DFT results

Within PBEsol, Pb$_2$NbSnO$_6$ (P4/mmm) (pressurized to 12 GPa) is found to have an a-axis length of 5.638 Å, a cell parameter along the c axis of 3.982 Å, a theoretical density of 9.472 g cm⁻³, a mean distance to the closest neighbouring atom of 2.145 Å and an average Pb-site bond length (12 nearest neighbors) of 2.818 Å. Within HSE06@PBE, TlAg$_3$Se$_2$ (C2/m) (biaxially strained by -2.4% in the (001) plane) is found to have a computed min. direct gap of 1.161 eV. Within r²SCAN, ScNbCS (R3m) (-1.6% uniaxial strain parallel to [0001]) is found to have a strain averaged over the two transverse directions of 0.380 %. Cu$_2$As$_2$O$_7$ (C2) was studied in PBE (remark: not the ground state), where its net spin moment equals 0.16 μ_B/atom. Measurements on YAlO3 (P63/mmc) find a = 3.68, c = 10.52 Å ((1,0)-type). Measurements on YAlO3 (Pnma) find a density of 5.37 g/cm³ (298 K, Ce-activated). Within PBE, hexagonal YAlO$_3$ is found to have an a-axis length of 3.476 Å, a cell parameter along the c axis of 11.47 Å, a theoretical density of 4.536 g cm⁻³, a mean distance to the closest neighbouring atom of 1.946 Å, a smallest first-neighbour distance of oxygen of 1.820 Å and a first-shell O bond distance (max.) of 2.007 Å. Within MACE-MPA-0 (machine-learned potential), GeSi3O8 (P321) is found to have an energy relative to the ordered P3 structure of -0.048 meV per atom. Within PBE, LaBi$_2$TiO$_6$ (R3) is found to have an average DOS within approximately ±0.2 eV of the Fermi level of 0.220 states/eV per atom. Ag$_2$Cu$_3$NiSn$_2$ (Pm) (-1.5% uniaxial strain parallel to [010]) was studied in PBE, where its volume equals 16.0 Å^3/atom. Experiment gives NiFe (P4/mmm) a volume of 11.49 Å³/atom (diffraction). NiFe (Pm$\bar{3}$m) was studied in PBE, where its volume equals 11.6 Å^3/atom. In the lab, unstrained Ti3Sb (A15, Pm-3n) shows a band gap of 0 eV (a metal, no gap). Within PBE, Ti$_3$Sb (Pm$\bar{3}$n) (-3% axial strain along [110] at fixed cross-section) is found to have a computed band-gap energy of 0.00 eV. Sr$_2$SnZrO$_6$ (Pmm2) (pressurized to 12 GPa) was studied in PBEsol, where its m$_e$* equals 0.34 mₑ. Within PBE, Cu$_2$ZnHfO$_4$ (P$\bar{3}$m1) is found to have an average DOS within approximately ±0.2 eV of the Fermi level of 0.567 states/eV per atom, an electron spin polarization in an energy window around E$_F$ of -16.70 % and a largest local spin magnetic moment μ$_{spin}$ of 0.076 Bohr magnetons. Within PBEsol, MgZnO2 (R-3m) (-3% uniaxial strain along [0001]) is found to have an elastic strain energy of 7.452 meV per atom and an applied uniaxial stress (σ > 0 for tension) of -8.046 GPa. Cs2S (P42/mnm) was studied in LDA+SOC, where its hole eff. mass (directional harmonic avg.) equals 1.526 mₑ. Sr$_2$TiSnO$_6$ (I4/m) (pressurized to 8 GPa) was studied in PBEsol, where its computed band-gap energy equals 3.15 eV. Within r²SCAN, Fe4PtPdNi2 (Pmm2) (-4.5% biaxial strain in the (100) plane) is found to have an average DOS within approximately ±0.2 eV of the Fermi level of 0.556 states/eV per atom, an electron spin polarization in an energy window around E$_F$ of -59.25 % and a largest local spin magnetic moment μ$_{spin}$ of 3.272 Bohr magnetons. Co$_3$Ni$_2$Ag (P$\bar{3}$m1) was studied in SevenNet-l3i5 (machine-learned potential), where its elastic constant C$_{44}$ equals 42.68 GPa, its ν (Hill average) equals 0.337, its longitudinal acoustic velocity (polycrystalline average) equals 5.397 km s⁻¹, its speed of sound (shear waves, polycrystal) equals 2.677 km s⁻¹ and its θ$_D$ from the mean sound velocity equals 390.6 K. In$_3$NPAs (P3m1) was studied in PBEsol, where its elastic constant C$_{33}$ equals 140.8 GPa, its elastic constant C$_{44}$ equals 24.72 GPa, its ν (Hill average) equals 0.335, its theoretical Vickers hardness (H$_v$, empirical model) equals 4.005 GPa, its longitudinal acoustic velocity (polycrystalline average) equals 4.345 km s⁻¹ and its speed of sound (shear waves, polycrystal) equals 2.165 km s⁻¹. Within MACE-MPA-0 (machine-learned potential), Pt$_3$Ni$_4$Ge$_3$Si (P3m1) (biaxially strained by +0.8% in the (0001) plane) is found to have an elastic strain energy of 0.549 meV per atom and a mean biaxial stress (tension positive) of 0.780 GPa. BAlAsSb (Pmm2) was studied in PBE (remark: without LO-TO splitting), where its highest Γ-point phonon frequency equals 545 1/cm. Mo$_6$PtAl (P$\bar{4}$m2) was studied in SevenNet-0 (machine-learned potential), where its G$_{VRH}$ equals 79.13 GPa, its Hill Young's modulus E$_H$ equals 214.8 GPa, its elastic constant C$_{11}$ equals 447.9 GPa, its elastic constant C$_{12}$ equals 158.5 GPa, its elastic constant C$_{13}$ equals 153.0 GPa and its elastic constant C$_{33}$ equals 435.8 GPa. Te (C2/m) was studied in MS2 (remark: doubtful: the k-mesh, or the interpolation on it, may be too coarse), where its average DOS within approximately ±0.4 eV of the Fermi level equals 0.443 states/eV per atom. RuCo$_2$Ni$_2$Si$_{10}$ (I4mm) (pressurized to 8 GPa) was studied in PET-MAD-S 1.6 (machine-learned potential), where its volume equals 12.6 Å^3/atom. Within PBEsol, Pb$_2$P$_2$O$_7$ (P2$_1$/c) (biaxially strained by +4.5% in the (001) plane) is found to have a computed min. direct gap of 3.952 eV.